Computed values

* orthorhombic VTaO₅ [Pnma, #62]: r²SCAN+U+rVV10 average volume per atom 16.4 A^3/atom [observed: volume 16.19 Å³/atom (diffraction)]
* orthorhombic CuY₂KS₄ [Cmcm, #63]: DFT-r2SCAN average volume per atom 22.8 A^3/atom [observed: volume 22.50 Å³/atom (diffraction)]
* orthorhombic ordered W₀.₅Mo₀.₅GaB [Pmmn, #59]: revTPSS average volume per atom 11.5 A^3/atom
* monoclinic Nb₁₁ScN₂₀ [Pm, #6]: DFT-r2SCAN average volume per atom 13.0 A^3/atom
* FeNi24Ga4Ge3 [Pm-3m]: DFT-r2SCAN average volume per atom 11.0 A^3/atom
* rhombohedral Al₃MoHf₂ [R-3m, #166]: DFT-r2SCAN average volume per atom 17.4 A^3/atom
* Hf2ZrO6 [P42/mnm]: DFT-HSE06 average volume per atom 12.6 A^3/atom
* tetragonal ordered Hg₀.₂₅Zn₃.₇₅Ga₀.₅Al₀.₅S₄Cl₃ [P-4, #81]: r²SCAN+rVV10 average volume per atom 21.9 A^3/atom